According to PBEsol, trigonal K3NaCr2O8 has an E_f of -2.05 eV atom⁻¹.

At the rev-vdW-DF2 level, GeBi2Sb2Te7 in P-3m1 (-1.5% uniaxial strain along [11-20]) shows a V/N of 32.3 Å³ per atom.

At the PBE level, Pb2Si in Imm2 (-0.75% uniaxial strain along [100]) shows a density of states within about 0.2 eV of the Fermi energy of 0.212 states/eV per atom, an E(ε) − E(0) of 0.079 meV/atom and a uniaxial stress (+ tensile, − compressive) of -0.158 GPa.

At the r2SCAN level, TiNbAlC in P-6m2 (+3% uniaxial strain along [0001], other dimensions held) shows a calculated band gap E_g of 0.00 eV.

According to r2SCAN, K3Sb2Cl9 in P321 (-3% biaxial strain in the (0001) plane) has a V/N of 31.0 Å³ per atom.

According to PBE+D3(BJ), Cd3ZnSe2Te2 in P3m1 has a calculated band gap E_g of 0.24 eV.

According to PBEsol, Ni2AlO4 in Fd-3m has a maximum local spin moment of 1.173 μB.

At the SevenNet-0+D3(BJ) (machine-learned potential) level, PrBiS2Cl2 in P4mm shows an E_f of -1.54 eV atom⁻¹.

According to PBE, CdZnTe2 in P-4m2 has an electron band mass of 0.06 m_0.

According to HSE06, a two-dimensional crystal of ordered Mg0.5Zn0.5Cl2 has a calculated lowest direct band-gap energy E_dir of 5.970 eV.

At the r2SCAN level, Cd3HgO4 in Pm-3m shows a density of states within about 0.4 eV of the Fermi energy of 0.074 states/eV per atom.

According to PBE0@PBE, rhombohedral Ba2BiTaO6 (+2% biaxial strain in the (0001) plane) has a calculated band gap E_g of 4.37 eV. When Ba2BiTaO6 (R-3) is measured, the band gap is 3.2 eV (film, 40 nm, optical absorption).

According to r2SCAN, bcc Fe in Im-3m has a net magnetization of 2.63 Bohr magnetons per atom. In the lab, it shows a saturation moment per atom of 2.2 μB (bcc, 0 K).

At the PET-OMat-S (machine-learned potential) level, Pb2Zr2N3F3 in Pmmm shows a V/N of 15.4 Å³ per atom.

At the PBE level, MnCo4Ni3 in P-4m2 shows a density of states within about 0.2 eV of the Fermi energy of 0.886 states/eV per atom, a near-E_F spin polarization of -37.78 % and a maximum local spin moment of 3.004 μB.

According to rVV10, TaMoSe3Te in P3m1 has an a of 3.488 Å, a unit cell dimension c of 13.29 Å, a ρ of 7.604 g/cm³ and a ⟨d_NN⟩ of 2.637 Å.